{"compound": "InGaSe2", "space_group": "Cm", "system": "2D sheet, number of layers: 3", "method": "rVV10", "remark": "doubtful", "ionization potential [eV]": 5.3}
{"compound": "Ba2YNbO6", "space_group": "Fm-3m", "system": "(110) surface, 8.9 Å film", "method": "HSE06@PBE", "ionization potential [eV]": 6.5}
{"compound": "In2PSb", "system": "film with its surfaces parallel to the (11-20) planes, film thickness ~9 Å, {110}-oriented with respect to the parent cubic axes, As in place of the outermost Sb", "method": "revPBE+D3(BJ)", "ionization potential [eV]": 4.9}
{"compound": "Ga5P4As", "space_group": "Cm", "system": "(010) surface plane, thickness t = 7.8 Å", "method": "DFT (PBEsol)", "ionization potential [eV]": 5.3}
{"compound": "platinum ditelluride", "system": "P-for-Te substitution in a sheet, dopant: P, 4.17%", "method": "r2SCAN meta-GGA", "ionization potential [eV]": 4.9}
{"compound": "rhombohedral germanium selenide", "system": "(11-20) surface plane, thickness t = 15.7 Å", "experimental value": "GeSe (orthorhombic layered, Pnma): ionisation energy = 5.48 eV (XPS)", "method": "DFT-LDA", "ionization potential [eV]": 5.0}
{"compound": "α-germanium telluride", "space_group": "R3m", "system": "(11-20) surface plane, thickness t = 10.4 Å", "method": "r2SCAN meta-GGA", "ionization potential [eV]": 4.8}
{"compound": "lanthanum chloride", "system": "film with its surfaces parallel to the (0001) planes, thickness ≈ 9 Å, Br substituted for the outermost Cl", "method": "rev-vdW-DF2", "ionization potential [eV]": 7.0}
{"compound": "zinc blende gallium phosphide", "space_group": "F-43m", "system": "(110) surface plane, thickness t = 5.8 Å", "experimental value": "ionisation energy = 6.01 eV ((110) face)", "method": "HSE06@PBE", "ionization potential [eV]": 5.8}
{"compound": "GaIn2PAs2", "space_group": "I-4m2", "system": "(100) surface plane, thickness t = 6.3 Å", "method": "DFT (PBE)", "ionization potential [eV]": 5.0}
{"compound": "chalcopyrite zinc tin phosphide", "space_group": "I-42d", "system": "(110) surface plane, thickness t = 7.9 Å", "experimental value": "ZnSnP2 (I-42d): ionisation energy = 5.2 eV", "method": "PBE+D3", "ionization potential [eV]": 5.2}
{"compound": "zirconia", "system": "film with its surfaces parallel to the (010) planes, thickness ≈ 8 Å, Sn substituted for the outermost Zr", "method": "DFT-LDA", "ionization potential [eV]": 6.0}
{"compound": "TiO2", "space_group": "Pnma", "system": "(001) surface, 9.0 Å film", "experimental value": "TiO2 (P42/mnm): ionisation energy = 7.36 eV (single crystal, (001) face, photoelectron spectroscopy)", "method": "DFT (PBE)", "ionization potential [eV]": 6.6}
{"compound": "Hg2STe", "space_group": "R3m", "system": "(11-20) surface plane, thickness t = 4.3 Å", "method": "DFT (PBE)", "ionization potential [eV]": 5.3}
{"compound": "PtPdSe2S2", "space_group": "P2_1/c", "system": "(010) surface plane, thickness t = 5.6 Å", "method": "DFT-LDA", "ionization potential [eV]": 5.4}
{"compound": "InGa3Se4", "space_group": "Cm", "system": "2D sheet, number of layers: 1", "method": "r2SCAN+D3(BJ)", "remark": "doubtful", "ionization potential [eV]": 6.2}
{"compound": "α-PbO", "space_group": "P4/nmm", "system": "sheet, 2 layers", "method": "PBE0@PBE", "ionization potential [eV]": 5.4}
{"compound": "fluorite SrF2", "space_group": "Fm-3m", "system": "(110) surface, 6.0 Å film", "experimental value": "SrF2 (Fm-3m): ionisation energy = 10.96 eV (printed as work function, counted from valence band top)", "method": "HSE06@PBE", "ionization potential [eV]": 8.0}
{"compound": "Sc5AlN6", "space_group": "C2/m", "system": "(100) surface plane, thickness t = 19.9 Å", "method": "HSE06+D3(BJ)", "ionization potential [eV]": 3.9}
{"compound": "GaAlP2", "space_group": "R3m", "system": "(11-20) surface, 9.7 Å film", "method": "DFT (PBE)", "ionization potential [eV]": 5.5}
{"compound": "ScYO3", "space_group": "C2/m", "system": "(100) surface plane, thickness t = 5.8 Å", "method": "DFT (PBEsol)", "ionization potential [eV]": 5.7}
{"compound": "Bi2Te2Se", "space_group": "R-3m", "system": "2D sheet, number of layers: 1", "method": "DFT (PBE)", "ionization potential [eV]": 5.4}
{"compound": "SnGeS2", "space_group": "Cm", "system": "(010) surface, 7.9 Å film", "method": "DFT (PBE)", "ionization potential [eV]": 4.8}
{"compound": "lithium hafnate", "space_group": "C2/m", "system": "(100) surface plane, thickness t = 4.7 Å", "method": "HSE06@PBE", "ionization potential [eV]": 7.0}
{"compound": "SnGeO4", "space_group": "P21/c", "system": "(001) surface, 7.5 Å film", "method": "DFT (PBE)", "ionization potential [eV]": 7.4}
{"compound": "La3LuO6", "space_group": "P3m1", "system": "(11-20) surface, 3.9 Å film", "method": "DFT (PBE)", "ionization potential [eV]": 4.2}
{"compound": "mercury telluride", "system": "film with its surfaces parallel to the (110) planes, thickness ≈ 12 Å, Se substituted for the outermost Te", "method": "SCAN", "ionization potential [eV]": 5.2}
{"compound": "3C-silicon carbide", "system": "(110) surface plane, H-passivated thin film, t = 12.3 Å", "method": "DFT (PBEsol)", "ionization potential [eV]": 5.1}
{"compound": "YSc3InN5", "space_group": "I4mm", "system": "(110) surface, 9.2 Å film", "method": "HSE06+D3(BJ)", "ionization potential [eV]": 4.0}
{"compound": "bismuth oxytelluride", "space_group": "I4/mmm", "system": "(101) surface plane, thickness t = 3.8 Å", "method": "DFT (PBEsol)", "ionization potential [eV]": 4.7}
{"compound": "InGa3AlP5", "space_group": "R3m", "system": "(11-20) surface plane, thickness t = 5.9 Å", "method": "HSE06 hybrid DFT", "ionization potential [eV]": 5.9}
{"compound": "InAl2P2As", "space_group": "Imm2", "system": "(100) surface plane, thickness t = 4.0 Å", "method": "DFT (PBEsol)", "ionization potential [eV]": 5.7}